Crystal & Symmetry & System & Functional & Remark & Result & experiment \\
\hline
monoclinic C$_{22}$H$_{17}$N & C2, monoclinic & 2 GPa & non-SCC DFTB+LJ (tight binding) & - & computed band gap 3.6 eV & - \\
C3H6NSb & C2/c & at 2 GPa & r2SCAN+D3(BJ) & - & longest distance from H to its first shell of neighbours 1.086 Å; change in volume -12.27 % & - \\
hexagonal Mg$_{3}$La$_{3}$Pt$_{2}$Pd & P$\bar{6}$2m, hexagonal & +0.5% (0001) biaxial strain & r2SCAN & - & density of states within about 0.2 eV of the Fermi level 0.721 states/eV per atom; energy relative to the unstrained cell 0.320 meV/atom; mean in-plane stress, positive in tension 0.369 GPa & - \\
orthorhombic Zn$_{2}$CrS$_{4}$ & Aem2, orthorhombic & - & LDA & - & density of states within about 0.4 eV of the Fermi level 0.315 states/eV per atom; spin polarisation near the Fermi level 92.38 %; largest spin moment on one atom 2.078 μB & - \\
hexagonal FeGe & P6/mmm, hexagonal & +1.6% [11$\bar{2}$0] uniaxial strain & AM05 & - & net moment 0.6 μB per atom & unstrained FeGe (cubic B20, P213): saturation moment per atom 0.5 μB \\
rhombohedral MnFe & R$\bar{3}$m, rhombohedral & - & LDA & - & density of states within about 0.2 eV of the Fermi level 1.660 states/eV per atom; mean Fermi velocity 3.125 10⁵ m/s; largest spin moment on one atom 0.000 μB & - \\
cubic MnRh$_{2}$Ga & Fm$\bar{3}$m, cubic & spin arrangement: tetrahedral & LDA & - & net moment 0.0 μB per atom & - \\
tetragonal Cr$_{2}$NiCu & P4/mmm, tetragonal & - & HSE12 & doubtful: it relaxed to a cell whose proportions differ from the given one's by over 8% & computed band gap 0.0 eV & - \\